Calculated properties

HSE06 with spin-orbit coupling gives SrAg$_2$SnS$_4$ (space group I222) a calculated bandgap energy of 1.11 eV.
r2SCAN meta-GGA predicts that the (210) TiCoSi surface (space group Pnma) has a surface energy γ of 2.37 J m⁻².
r2SCAN meta-GGA gives the (310) Zr$_4$TaN$_4$ surface (space group I4/m) a surface energy γ of 1.72 J m⁻².
r2SCAN+rVV10 predicts that Er$_2$AsCl$_2$ (space group P$\bar{3}$m1) (orbitals: As Cl Er) (remark: 4f moments left out) has a net sheet magnetisation of a free-standing layer of 0 μB per nm².
RPBE gives ScZr4N4 (space group I4/m) an E$_{ad}$ of H using RPBE of -0.552 eV.
r2SCAN+rVV10 gives La$_4$Bi$_2$O (space group P4/nmm) an elongation of the Wulff shape of 1, a flatness of the Wulff polyhedron of 1.27, a proportion of the equilibrium particle surface occupied by the dominant facet type of 30 %, a mean surface energy of the equilibrium morphology of 0.81 J m⁻², an E$_{form}$ (5 nm NP) of -1.445 eV/atom and a sphericity of the Wulff shape of 0.92.
r2SCAN meta-GGA gives Fe$_3$Co$_7$ (space group P4/mmm) a charge-current spin polarization P$_j$ (majority spin positive) of 69 %, a smallest principal plasma frequency of 6.88 eV, a ħω_p (largest principal component) of 6.91 eV, a bulk resistivity times mean free path, ρ$_{0λ}$ of 7.5 10⁻¹⁶ Ω m², a best-axis ρλ product of 6.7 10⁻¹⁶ Ω m² and a ρ × λ (worst-case axis) of 9.9 10⁻¹⁶ Ω m².
r2SCAN meta-GGA gives scheelite-type ZrSiO$_4$ a surface energy of the most stable (001) termination of 1.146 J m⁻².
HSE06 hybrid DFT gives Ga7Ti(BF4)8 (space group P1) a calculated E$_g$^dir of 1.47 eV.
a hydrogen-like model (on r2SCAN+rVV10's band mass) predicts that interstitial K in HgGaSbTe (space group R3m) (remark: a hydrogen-like estimate) has a donor level below the CBM of 0.00 eV and a depth of the defect's deepest level from the nearer band edge of 0.00 eV.
optB86b-vdW predicts that orthorhombic GeS has a V/N of 20.7 A^3/atom. In the lab, it shows a volume of 20.48 Å³/atom (diffraction).
r2SCAN meta-GGA predicts that La$_6$Fe$_9$Al$_5$ (space group I4/mcm) (remark: the magnetic order is undecided) has a total magnetic moment per atom of 1.09 Bohr magnetons per atom.
r2SCAN+rVV10 gives SrAu$_2$Ge$_2$ (space group I4/mmm) a K$_0$ of 84 GPa.
r2SCAN meta-GGA gives Zn3(AsO4)(BO3) (space group Pna21) a V/N of 11.0 A^3/atom.
r2SCAN+U gives MgMo$_2$O$_4$ (space group Fd$\bar{3}$m) an O vacancy formation energy E$_{vac}$ at the surface of 4.66 eV.
r2SCAN meta-GGA predicts that MnFeGa$_2$ (space group Pmmm) has a calculated bandgap energy of 0.00 eV.